First-principles data

Within DFT-r2SCAN, ordered IrIn0.2Al0.8(101) (P4/mmm, No. 123) (8.8 Å thick layer) is found to have a N(E) within ~0.2 eV of EF of 0.416 states/eV per atom.

Within r2SCAN+D3(BJ), ordered InP0.25As0.5Sb0.25 (I-42m, No. 121) is found to have a V/N of 28.9 Å³/atom.

A neutral Sn-on-Zn antisite in BaCaZn2Sn2 (P-3m1) (24-atom cell) was studied in DFT-r2SCAN, where its average outward movement of the atoms coordinating the defect site equals 0.093 Å and its maximum host-atom displacement Δr_max equals 0.259 Å.

Within DFT-r2SCAN, indium on the mercury site in Ba2Hg (I4/mmm, No. 139) (on 1 of 9 sublattice sites) is found to have a cell length a of 4.229 Å, a lattice parameter c of 15.45 Å, a doped-site bond distance d_avg, averaged over the 8 nearest neighbours of 3.597 Å and a relative change in volume per atom of 0.585 %.

Within DFT-r2SCAN, Sc2TiB6(10-10) (P6/mmm, No. 191) (9.3 Å thick layer) is found to have a N(E) within ~0.2 eV of EF of 0.295 states/eV per atom.

Ti2Ag(101) (I4/mmm, No. 139) (5.6 Å thick layer) was studied in DFT-PBEsol, where its vacuum work function equals 3.63 eV.

Within DFT-PBEsol, YAgSnTe3 (P2_1/m, No. 11) is found to have an electron band mass of 0.24 m₀.

Within r2SCAN+D3(BJ), a 2D sheet of SnAsSe3 (P6_3mc, No. 186) (3-layer slab) is found to have an average nearest-neighbour interatomic distance of 2.703 Å, a thickness t measured between outermost atomic centres of 25.62 Å and a mean layer spacing of 9.509 Å.

TaWMoN3 (P3, No. 143) was studied in DFT-r2SCAN, where its cell length a equals 5.151 Å and its lattice parameter c equals 2.879 Å.

Arsenic on the carbon site in Sn2Si5C (Pm, No. 6) (on 1 of 4 sublattice sites) was studied in DFT-r2SCAN, where its N(E) within ~0.4 eV of EF equals 0.177 states/eV per atom.

Cu3Al2(10-11) (R-3m, No. 166) (4.7 Å thick layer) was studied in AM05, where its γ_surf equals 1.76 J/m2.

Within PET-MAD-S 1.6 (machine-learned potential), YPt2In (P2_1/m, No. 11) is found to have a formation energy from the elements of -1.03 eV per atom.

TlAt(001) (Fm-3m, No. 225) (10.5 Å thick layer) was studied in r2SCAN+rVV10+SOC, where its E_vac − E_VBM equals 4.74 eV.

Within r2SCAN+SOC, HgTlCl(100) (P4/nmm, No. 129) (6.5 Å thick layer) is found to have an EA of 3.56 eV.

Scandium on the calcium site in Sr2CaO3 (Fddd, No. 70) (on 1 of 4 sublattice sites) was studied in DFT-r2SCAN, where its calculated largest energy gap near the Fermi level equals 3.602 eV and its calculated E_gap (HOMO-LUMO) equals 0.000 eV.

In experiments on undoped Sr3V2O8 (R-3m), the band gap is 3.75 eV (powder, UV-vis diffuse reflectance). Arsenic on the vanadium site in Sr3V2O8 (R-3m, No. 166) (on 1 of 4 sublattice sites) was studied in DFT-r2SCAN, where its calculated largest energy gap near the Fermi level equals 4.187 eV and its calculated E_gap (HOMO-LUMO) equals 4.187 eV.